[PET-OMAD-S (machine-learned potential)] HfZrTiN3 (space group P-6m2, #187): elastic stiffness coefficient c44 = 120.1 GPa, Poisson's ratio from the Hill-averaged bulk and shear moduli = 0.254, longitudinal wave speed cL in a polycrystal = 6.857 km/s, shear sound speed (polycrystalline) = 3.937 km/s, Debye temperature from elastic constants = 588.8 K
[PBEsol] Zr5SiN8 (space group F-43m, #216): elastic stiffness coefficient c44 = 83.38 GPa, Poisson's ratio from the Hill-averaged bulk and shear moduli = 0.325, longitudinal wave speed cL in a polycrystal = 7.768 km/s, shear sound speed (polycrystalline) = 3.954 km/s, Debye temperature from elastic constants = 567.9 K
[SevenNet-0 (machine-learned potential)] YAlN2 (space group P4/mmm, #123), with the lattice vectors of YScN2: elastic stiffness coefficient c44 = 113.7 GPa
[PBEsol] ZnIr (space group Pm-3m, #221): elastic stiffness coefficient c44 = 138.9 GPa, Poisson's ratio from the Hill-averaged bulk and shear moduli = 0.336, longitudinal wave speed cL in a polycrystal = 4.729 km/s, shear sound speed (polycrystalline) = 2.353 km/s, Debye temperature from elastic constants = 330.6 K
[PET-OMat-S (machine-learned potential)] Sc2CrFeO6 (space group R3, #146): elastic stiffness coefficient c44 = 83.54 GPa
[PET-OMat-S (machine-learned potential)] MnFeNi4Pd2 (space group P-4m2): elastic stiffness coefficient c44 = 104.8 GPa
[GFN1-xTB (tight binding)] ordered Sn0.25Si0.75 (space group P-4m2, #115): elastic stiffness coefficient c44 = 38.61 GPa, Poisson's ratio from the Hill-averaged bulk and shear moduli = 0.320, empirically estimated Vickers hardness = 4.960 GPa, longitudinal wave speed cL in a polycrystal = 5.960 km/s, shear sound speed (polycrystalline) = 3.066 km/s, Debye temperature from elastic constants = 353.8 K
[MACE-MPA-0 (machine-learned potential)] Y2In3N5 (space group R-3m, #166): elastic stiffness coefficient c44 = 64.76 GPa, Poisson's ratio from the Hill-averaged bulk and shear moduli = 0.273, longitudinal wave speed cL in a polycrystal = 5.817 km/s, shear sound speed (polycrystalline) = 3.248 km/s, Debye temperature from elastic constants = 449.2 K
[PET-OMAD-S (machine-learned potential)] L10 titanium monoaluminide, with the lattice vectors of TiGa: elastic stiffness coefficient c44 = 125.9 GPa, Poisson's ratio from the Hill-averaged bulk and shear moduli = 0.282, longitudinal wave speed cL in a polycrystal = 7.180 km/s, shear sound speed (polycrystalline) = 3.956 km/s, Debye temperature from elastic constants = 531.0 K; vs measured: unstrained TiAl (γ, P4/mmm): Poisson's ratio = 0.238
[PET-OMAD-S+D3(BJ) (machine-learned potential)] Ru4GeSi3 (space group R3): elastic stiffness coefficient c44 = 89.90 GPa, Poisson's ratio from the Hill-averaged bulk and shear moduli = 0.301, longitudinal wave speed cL in a polycrystal = 6.129 km/s, shear sound speed (polycrystalline) = 3.267 km/s, Debye temperature from elastic constants = 465.1 K
[PBEsol+D3] cubic CsPbBr3 (space group Pm-3m): elastic stiffness coefficient c44 = 6.41 GPa, Poisson's ratio from the Hill-averaged bulk and shear moduli = 0.304, longitudinal wave speed cL in a polycrystal = 2.920 km/s, shear sound speed (polycrystalline) = 1.550 km/s, Debye temperature from elastic constants = 151.8 K; vs measured: C44 = 2.45 GPa (at 420 K, by inelastic neutron scattering, on a single crystal)
[MACE-MPA-0 (machine-learned potential)] ordered Cd3As1.5P0.5 (space group R-3m, #166): elastic stiffness coefficient c44 = 14.33 GPa
[PET-OMat-S (machine-learned potential)] KScTi2O6 (space group P4/mmm, #123): elastic stiffness coefficient c44 = 39.40 GPa, Poisson's ratio from the Hill-averaged bulk and shear moduli = 0.330, longitudinal wave speed cL in a polycrystal = 8.149 km/s, shear sound speed (polycrystalline) = 4.104 km/s, Debye temperature from elastic constants = 605.7 K
[MACE-MPA-0 (machine-learned potential)] A-type yttrium sesquioxide (space group P-3m1, #164): elastic stiffness coefficient c44 = 80.42 GPa
[EAM (force field)] Fe3Co2Pt (space group P-3m1, #164): elastic stiffness coefficient c44 = 69.03 GPa, Poisson's ratio from the Hill-averaged bulk and shear moduli = 0.343, longitudinal wave speed cL in a polycrystal = 5.383 km/s, shear sound speed (polycrystalline) = 2.633 km/s, Debye temperature from elastic constants = 390.4 K
[SevenNet-0 (machine-learned potential)] CdGaAlSe4 (space group I-4, #82): elastic stiffness coefficient c44 = 22.45 GPa, Poisson's ratio from the Hill-averaged bulk and shear moduli = 0.269, longitudinal wave speed cL in a polycrystal = 3.247 km/s, shear sound speed (polycrystalline) = 1.825 km/s, Debye temperature from elastic constants = 201.8 K